Simulation summary

Crystal; Space group; System; Functional; E_vac − E_VBM [eV]; measured
chalcopyrite copper indium diselenide; -; (110) slab, d_slab = 8.3 Å; PBE+D3; 5.0; CuInSe2 (I-42d): ionisation energy = 5.65 eV (single crystal, (011) face, photoelectron spectroscopy)
ZrHfS₂Se₂; Cm, No. 8; two-dimensional (2D) nanosheet, layer number N = 1; LDA; 6.0; -
SiP; -; As substituting for P (site 3 of 3) in a sheet, 1 in 18; AM05; 5.6; -
Al₃GaSb₄; R3m, No. 160; (11-20) slab, d_slab = 6.6 Å; PBE; 4.8; -
ZnCdTe₂; R3m, No. 160; (11-20) slab, d_slab = 4.4 Å; PBEsol; 5.4; -
HgP₄; P2₁/c, No. 14; (010) slab, d_slab = 10.4 Å; r2SCAN+rVV10; 5.1; -
ZnGa2S4; I-42m; (101) surface, 18.6 Å film; HSE06@PBE; 7.1; -
SbAsO₄; -; N replacing O (site 3 of 3) in a sheet, site fraction 1/16; HSE06@PBE; 7.4; -